Computed values

Q: What does DFT (PBEsol) give for a sheet of Na2ReI6?
A: The electron affinity χ is 5.2 eV.

Q: What does revPBE give for the (11-20) face of NaBiS2 [R-3m] (slab thickness = 8.1 Å)?
A: The electron affinity χ is 2.8 eV.

Q: What does HSEsol give for a (11-20) film of Na2HCl (slab thickness ca. 7 Å, Miller indices {110} in the underlying cubic lattice, Br substitution at the outermost Cl positions)?
A: The electron affinity χ is 1.5 eV.

Q: What does r2SCAN meta-GGA give for a (110) film of Mg2Pb (≈10-Å-thick layer)?
A: The electron affinity χ is 3.6 eV.

Task: estimate the r2SCAN meta-GGA result for the (11-20) face of InGaPSb [P3m1] (slab thickness = 4.2 Å).
Answer: electron affinity χ 3.8 eV

Q: What does HSE06@PBE give for the (11-20) surface of NaKCl2 [R-3m] (4.3 Å film)?
A: The electron affinity χ is 1.4 eV.

Task: estimate the DFT-LDA result for a sheet of ordered GaTe0.5Se0.5 [P3m1] (4L) (remark: doubtful).
Answer: electron affinity χ 5.1 eV

Task: estimate the r2SCAN+D3(BJ) result for a sheet of ordered GeAs0.5P0.5 [Cm] (2L) (remark: doubtful).
Answer: electron affinity χ 4.1 eV

Task: estimate the DFT-LDA result for the (100) surface of MgCu2O3 [Pmmn] (4.0 Å film).
Answer: electron affinity χ 5.4 eV

Task: estimate the DFT-LDA result for a sheet of α-PbO [P4/nmm] (2 layers).
Answer: electron affinity χ 2.9 eV

Q: What does HSE06+D3(BJ) give for a (110) film of ZnS (around 10 angstroms thick, outermost sulfur swapped out for selenium)?
A: The electron affinity χ is 3.1 eV.

Task: estimate the DFT (PBE) result for the (11-20) face of SnGe4Si [P3m1] (4.1 Å thick hydrogen-passivated film).
Answer: electron affinity χ 3.2 eV

Task: estimate the DFT-LDA result for the (11-20) face of ScInAlN3 [P3m1] (slab thickness = 9.4 Å).
Answer: electron affinity χ 4.5 eV

Task: estimate the PBE+D3(BJ) result for a sheet of ZnPS3 [C2/m] (2 layers).
Answer: electron affinity χ 3.9 eV

Q: What does DFT (PBEsol) give for the (100) face of KCdSb [P4/nmm] (slab thickness = 9.6 Å)?
A: The electron affinity χ is 2.8 eV.

Task: estimate the rev-vdW-DF2 result for a sheet of orthorhombic SnSe [Pnma] (3L).
Answer: electron affinity χ 3.8 eV
Measurements on SnSe (orthorhombic (GeS-type, Pnma)) find an electron affinity of 4.03 eV ((100) face, photoemission plus optical absorption).